Compound; Space group; experiment; Method; Remark; Formation enthalpy [eV per atom]
orthorhombic W₂CrO₉; Cmmm; -; GGA-PBE; -; -1.9
rutile TiO₂; P4₂/mnm; formation enthalpy = -943.9 kJ/mol, or -3.261 eV/atom (298 K, CODATA review of thermochemical data); r2SCAN meta-GGA; -; -3.4
monoclinic Zn₃Al₂SnO₈; Cm; -; AM05; doubtful: it includes the strain energy of another functional's geometry; -2.0
orthorhombic Ag₂HfMoF₁₂; Cmmm; -; r2SCAN meta-GGA; doubtful: it includes the strain energy of another functional's geometry; -2.7
KBS2; R3m; -; GGA-PBE; -; -0.2
tetragonal Pb₂TiNbO₆; P4/mmm; -; DFT-LDA; -; -2.7
V4Ni2O9F3; Amm2; -; PBE+U; -; -2.3
orthorhombic W₃Ti; Cmmm; -; MACE-MPA-0 (machine-learned potential); -; 0.0
tetragonal FeCoNi₆; P4/mmm; -; GGA-PBEsol; -; 0.0
rhombohedral ordered YSc₀.₅Ga₀.₅N₂; R3̄m; -; DFT-LDA; -; -1.6
Ni2RhCo; Fm-3m; -; SevenNet-0 (machine-learned potential); -; 0.1
rhombohedral Co₃NiAl₄; R3; -; r²SCAN+rVV10; doubtful: it includes the strain energy of another functional's geometry; -0.4